Simulation summary

Task: estimate the PBE0 result for ZrHf2S4Se2 (space group P3m1).
Answer: calculated band gap 1.8 eV

Task: estimate the DFT-LDA result for CoNiSi4 (space group C2/m) (+3% biaxial strain in the (001) plane).
Answer: calculated band gap 0.0 eV

Task: estimate the DFT (PBEsol) result for Cu2InGaO4 (space group P-6m2) (+1.5% uniaxial strain along [0001]).
Answer: calculated band gap 0.2 eV

Q: What does HSE06@PBE give for wurtzite ZnS (space group P63mc) (-3.6% biaxial strain in the (11-20) plane)?
A: The calculated band gap is 3.3 eV.
When unstrained ZnS (2H, P63mc) is measured, the band gap is 3.91 eV (2 K, gap at Gamma).

Q: What does DFT (PBE) give for TiZrGe (space group Cmcm)?
A: The calculated band gap is 0.0 eV.

Task: estimate the GW (G₀W₀@PBE) result for B3 aluminum phosphide.
Answer: calculated band gap 2.3 eV
Measurements on it find a band gap of 2.45 eV (zincblende, 298 K, indirect).

Q: What does HSE06@PBE give for Na2H3CO4F (space group P21/m)?
A: The calculated band gap is 7.2 eV.

Q: What does rev-vdW-DF2 give for ordered W0.25Mo0.75S2 (space group Imm2) (-1% uniaxial strain along [001])?
A: The calculated band gap is 0.9 eV.

Task: estimate the HSE06@PBE result for strontium selenogallate (space group Cccm) (+2.4% biaxial strain in the (010) plane).
Answer: calculated band gap 2.7 eV

Q: What does r2SCAN+D3(BJ) give for Pt4S3Se5 (space group P3m1) (-1.2% biaxial strain in the (0001) plane)?
A: The calculated band gap is 0.4 eV.

Q: What does DFT-LDA give for Li2P3 (space group C2/m)?
A: The calculated band gap is 0.7 eV.

Task: estimate the DFT-LDA result for alpha-Ti3C2Si (+1% uniaxial strain along [1-100]).
Answer: calculated band gap 0.0 eV
As measured, unstrained Ti3C2Si (P63/mmc) has a band gap of 0 eV (a metal, no gap).